| Compound | Space group | Case | Method | Remark | Result | lab value |
|---|---|---|---|---|---|---|
| TiIrRhPt | Pmmm | -3% strain applied along the [100] axis | r²SCAN | - | cell length a 3.695 angstrom; b lattice parameter 3.905 angstrom; cell parameter along the c axis 3.940 angstrom; density ρ 15.72 g/cm3; mean distance to the closest neighbouring atom 2.688 angstrom; shortest Pt nearest-neighbour distance 2.688 angstrom | - |
| Fr3CsPt2H4 | Amm2 | +1.5% biaxial strain in the (100) plane | HSE | - | cell length a 6.374 angstrom; b lattice parameter 6.517 angstrom; cell parameter along the c axis 13.89 angstrom; density ρ 6.887 g/cm3; mean distance to the closest neighbouring atom 2.279 angstrom; shortest Fr nearest-neighbour distance 3.192 angstrom | - |
| MoSi2-type Ti2Pd | - | - | r²SCAN | - | cell length a 3.101 angstrom; cell parameter along the c axis 9.937 angstrom; density ρ 7.024 g/cm3; mean distance to the closest neighbouring atom 2.733 angstrom | a = 3.09, c = 10.04 Å (C11b) |
| zircon-type LuPO4 | - | 16 GPa | r²SCAN | - | cell length a 6.585 angstrom; cell parameter along the c axis 5.851 angstrom; density ρ 7.067 g/cm3; mean distance to the closest neighbouring atom 1.628 angstrom; shortest O nearest-neighbour distance 1.521 angstrom; maximum distance from O to its first-shell neighbors 1.521 angstrom | LuPO4 (I41/amd) at ambient pressure: density = 6.53 g/cm³; LuPO4 (xenotime, I41/amd) at ambient pressure: a = 6.783, c = 5.947 Å |
| monoclinic NO2 | - | 6 GPa | r2SCAN+D3(BJ) | - | cell length a 5.475 angstrom; cell parameter along the c axis 5.975 angstrom; density ρ 2.532 g/cm3 | NO2 (solid, Im-3) at ambient pressure: density = 1.979 g/cm³ (78 K); NO2 (P21/c): a = 5.917, b = 4.758 Å (diffraction, on the paper's own axes) |
| V3Fe | Pm-3n | - | r²SCAN | - | cell length a 4.615 angstrom; density ρ 7.052 g/cm3; mean distance to the closest neighbouring atom 2.375 angstrom; shortest V nearest-neighbour distance 2.307 angstrom; maximum distance from V to its first-shell neighbors 2.826 angstrom | - |
| Nb3Mo4 | R3m | - | r²SCAN | - | cell length a 4.530 angstrom; cell parameter along the c axis 19.53 angstrom; density ρ 9.511 g/cm3; mean distance to the closest neighbouring atom 2.743 angstrom | - |
| ordered In0.75Al0.25As | I-42m | - | GGA-PBEsol | - | cell length a 5.983 angstrom; cell parameter along the c axis 11.95 angstrom; density ρ 5.209 g/cm3; mean distance to the closest neighbouring atom 2.531 angstrom | - |
| HgTe | F-43m | 1 GPa | r²SCAN | - | cell length a 6.527 angstrom; density ρ 7.841 g/cm3; mean distance to the closest neighbouring atom 2.826 angstrom; shortest Hg nearest-neighbour distance 2.826 angstrom; maximum distance from Hg to its first-shell neighbors 2.826 angstrom; dilatation ΔV/V -2.320 % | HgTe (zinc-blende, F-43m) at ambient pressure: a = 6.461 Å; HgTe (zincblende, F-43m) at ambient pressure: density = 8.12 g/cm³ (calculated from unit cell) |
| In5Ga2P5As2 | R3m | 3 GPa | r²SCAN | - | cell length a 4.070 angstrom; cell parameter along the c axis 70.07 angstrom; density ρ 5.045 g/cm3; mean distance to the closest neighbouring atom 2.454 angstrom | - |
| antiperovskite Sc3InN | Pm-3m | - | r²SCAN | - | cell length a 4.455 angstrom; density ρ 4.954 g/cm3; mean distance to the closest neighbouring atom 2.412 angstrom | a = 4.45 Å (powder) |
| Fr2BaSrF6 | Fm-3m | -2% biaxial strain in the (111) plane | HSE | doubtful: the cell may not be fully relaxed | cell length a 9.847 angstrom; density ρ 5.467 g/cm3; mean distance to the closest neighbouring atom 2.611 angstrom; shortest Fr nearest-neighbour distance 3.431 angstrom; maximum distance from Fr to its first-shell neighbors 3.566 angstrom; strain perpendicular to the (111) plane 2.353 % | - |
| Zn3PtSn8 | Pm-3m | - | r²SCAN | - | cell length a 6.630 angstrom; density ρ 7.641 g/cm3; mean distance to the closest neighbouring atom 2.843 angstrom | - |
| ordered Sc0.5Al0.5N | I41/amd | (110) plane strained biaxially by -1.5% | HSE | - | cell length a 4.348 angstrom; cell parameter along the c axis 8.224 angstrom; density ρ 4.271 g/cm3; mean distance to the closest neighbouring atom 2.004 angstrom; shortest Sc nearest-neighbour distance 2.160 angstrom; maximum distance from Sc to its first-shell neighbors 2.176 angstrom | - |
| Y2PdTe | R3m | - | r²SCAN | - | cell length a 4.187 angstrom; cell parameter along the c axis 21.65 angstrom; density ρ 6.242 g/cm3; mean distance to the closest neighbouring atom 2.934 angstrom | - |
| Sr3PbSe4 | Pmmm | - | r²SCAN | - | cell length a 4.422 angstrom; b lattice parameter 6.253 angstrom; cell parameter along the c axis 8.852 angstrom; density ρ 5.332 g/cm3; mean distance to the closest neighbouring atom 3.123 angstrom | - |
| CaAg4P2 | Cmmm | - | r²SCAN | - | cell length a 4.137 angstrom; b lattice parameter 15.08 angstrom; cell parameter along the c axis 4.122 angstrom; density ρ 6.888 g/cm3; mean distance to the closest neighbouring atom 2.581 angstrom; shortest Ag nearest-neighbour distance 2.615 angstrom | - |
| ordered Sr0.5Ca0.5F2 | I41/amd | - | HSE | - | cell length a 5.652 angstrom; cell parameter along the c axis 11.25 angstrom; density ρ 3.766 g/cm3; mean distance to the closest neighbouring atom 2.416 angstrom | - |
| Cd2HgS2Te | Imm2 | (010) plane strained biaxially by +1.5% | HSE | - | cell length a 4.399 angstrom; b lattice parameter 12.80 angstrom; cell parameter along the c axis 6.182 angstrom; density ρ 5.886 g/cm3; mean distance to the closest neighbouring atom 2.611 angstrom; shortest Hg nearest-neighbour distance 2.591 angstrom | - |
| ordered Ge0.25Si0.75 | P-6m2 | (0001) plane strained biaxially by -2% | r²SCAN | - | cell length a 3.789 angstrom; cell parameter along the c axis 12.86 angstrom; density ρ 3.259 g/cm3; mean distance to the closest neighbouring atom 2.341 angstrom; shortest Si nearest-neighbour distance 2.331 angstrom; maximum distance from Si to its first-shell neighbors 2.404 angstrom | - |
| ScIn2AlO6 | C2/m | - | HSE | - | cell length a 9.264 angstrom; b lattice parameter 5.454 angstrom; cell parameter along the c axis 5.163 angstrom; density ρ 6.008 g/cm3; mean distance to the closest neighbouring atom 1.958 angstrom; lattice angle β of the conventional cell 122.6 ° | - |
| Nb4InC2Se | P-6m2 | - | r²SCAN | - | cell length a 3.276 angstrom; cell parameter along the c axis 13.17 angstrom; density ρ 7.995 g/cm3; mean distance to the closest neighbouring atom 2.369 angstrom | - |
| Mg2Pd3Sb | P-3m1 | (0001) plane strained biaxially by -1.2% | r²SCAN | - | cell length a 4.492 angstrom; cell parameter along the c axis 5.604 angstrom; density ρ 8.304 g/cm3; mean distance to the closest neighbouring atom 2.748 angstrom; shortest Mg nearest-neighbour distance 2.744 angstrom; maximum distance from Mg to its first-shell neighbors 3.217 angstrom | - |
| AgAlSe2 | P3m1 | - | r²SCAN | - | cell length a 3.720 angstrom; cell parameter along the c axis 7.133 angstrom; density ρ 5.688 g/cm3; mean distance to the closest neighbouring atom 2.548 angstrom; shortest Ag nearest-neighbour distance 2.538 angstrom; maximum distance from Ag to its first-shell neighbors 2.792 angstrom | AgAlSe2 (chalcopyrite, I-42d): density = 5.07 g/cm³ (X-ray) |
| HfZrCoNi | Amm2 | (001) plane strained biaxially by -1% | r²SCAN | - | cell length a 4.018 angstrom; b lattice parameter 3.183 angstrom; cell parameter along the c axis 9.930 angstrom; density ρ 10.13 g/cm3; mean distance to the closest neighbouring atom 2.620 angstrom; shortest Zr nearest-neighbour distance 2.616 angstrom | - |
| ordered Cs0.2Rb0.2Li0.6I | Cm | - | HSE | - | cell length a 16.47 angstrom; b lattice parameter 4.698 angstrom; cell parameter along the c axis 11.06 angstrom; density ρ 3.761 g/cm3; mean distance to the closest neighbouring atom 2.979 angstrom; lattice angle β of the conventional cell 115.6 ° | - |
| BaPtS6 | P-1 | - | HSE | - | cell length a 5.602 angstrom; b lattice parameter 5.971 angstrom; cell parameter along the c axis 7.811 angstrom; density ρ 3.600 g/cm3; mean distance to the closest neighbouring atom 2.228 angstrom | - |
| Pd2CuIn | P4/mmm | - | r²SCAN | - | cell length a 4.063 angstrom; cell parameter along the c axis 3.711 angstrom; density ρ 10.61 g/cm3; mean distance to the closest neighbouring atom 2.751 angstrom | - |
| MgCd2S3 | P-3m1 | (0001) plane strained biaxially by +1.5% | r²SCAN | - | cell length a 3.857 angstrom; cell parameter along the c axis 9.218 angstrom; density ρ 4.827 g/cm3; mean distance to the closest neighbouring atom 2.691 angstrom; shortest Mg nearest-neighbour distance 2.655 angstrom; maximum distance from Mg to its first-shell neighbors 2.655 angstrom | - |
| Ir2PtNi | I-4m2 | (001) plane strained biaxially by +1.5% | r²SCAN | - | cell length a 3.843 angstrom; cell parameter along the c axis 7.477 angstrom; density ρ 19.19 g/cm3; mean distance to the closest neighbouring atom 2.681 angstrom; shortest Ni nearest-neighbour distance 2.681 angstrom; maximum distance from Ni to its first-shell neighbors 2.718 angstrom | - |
| GdGaAl3 | Fmm2 | - | GGA-PBEsol | - | cell length a 5.827 angstrom; b lattice parameter 5.858 angstrom; cell parameter along the c axis 11.24 angstrom; density ρ 5.330 g/cm3; mean distance to the closest neighbouring atom 2.645 angstrom; average distance from Gd to its 16 nearest neighbors 3.327 angstrom | - |
| SrNiSeO6 | P312 | 4 GPa | r²SCAN | - | cell length a 4.804 angstrom; cell parameter along the c axis 5.347 angstrom; density ρ 4.992 g/cm3; mean distance to the closest neighbouring atom 1.870 angstrom; shortest Ni nearest-neighbour distance 1.849 angstrom; maximum distance from Ni to its first-shell neighbors 1.849 angstrom | - |